DFT results

According to HSE, orthorhombic S3SeSnSr3 in Pmn2_1, No. 31 has a magnetization M of 0.00 μ_B/atom.

At the r2SCAN, for the best-conducting or the mean polarisation level, CdIn2 in I4/mmm shows a ħω_p of the lowest plasmon (most conductive polarisation or polarisation average) of 10.27 eV.

According to r²SCAN, orthorhombic Ca2CuSi3 in Imm2, No. 44 has a volume of 19.7 Å3/atom.

According to r²SCAN, PbHfO3 in R3m has an ion-clamped dielectric constant of 5.31, a frequency of the lowest Γ-point optical mode of 77 1/cm, a top of the phonon spectrum at Γ with the LO–TO correction applied of 668 1/cm and a mean wavenumber of the polar vibrational modes of 104 1/cm.

At the r²SCAN level, tetragonal BeZr2 in I4/mcm, No. 140 shows a magnetization M of 0.00 μ_B/atom.

According to r²SCAN, trigonal As9Be in P3m1, No. 156 has a magnetization M of 0.00 μ_B/atom.

At the r2SCAN+rVV10 level, trigonal NaPo3Y2 in P-3m1, No. 164 shows a magnetization M of 0.00 μ_B/atom.

At the HSE level, rhombohedral Li2O6TeZr in R3, No. 146 shows a calculated energy gap of 4.99 eV. In experiments on it, the band gap is 4.08 eV.

At the r²SCAN level, orthorhombic Ge2Y in Cmcm, No. 63 shows a volume of 21.5 Å3/atom.

At the r²SCAN level, TlI-type AgCl in Cmcm, No. 63 shows an εs of 22.1. Experimentally, AgCl (Fm-3m) has a static permittivity of 11.14 (290 K).

According to HSE, rhombohedral HgK4Sb2 in R-3m, No. 166 has a calculated lowest direct bandgap of 1.47 eV, a ρ of 3.15 g/cc and a signed distance to the hull of all other phases (positive above) of -63 meV/atom.

At the r2SCAN+rVV10 level, Li5Hg3 in R-3m shows a magnetization M of 0.00 μ_B/atom.

At the r2SCAN+rVV10 level, orthorhombic AlLaMg in Imma, No. 74 shows a ρ of 4.28 g/cc, a signed distance to the hull of all other phases (positive above) of 6 meV/atom, an E_coh of 3.61 eV atom⁻¹ and an electronic density of states at the Fermi level N(EF) of 0.47 per eV per atom.

At the BEEF-vdW level, YbCu5 in P6/mmm shows a ρ of 8.66 g/cc and an electronic density of states at the Fermi level N(EF) of 0.61 per eV per atom.

According to HSE, orthorhombic F2O2TlV in Pbcm, No. 57 has a calculated energy gap of 2.81 eV.

According to r²SCAN, tetragonal Tc3Ti in P4/mmm, No. 123 has a signed distance to the hull of all other phases (positive above) of 30 meV/atom and an electronic density of states at the Fermi level N(EF) of 0.70 per eV per atom.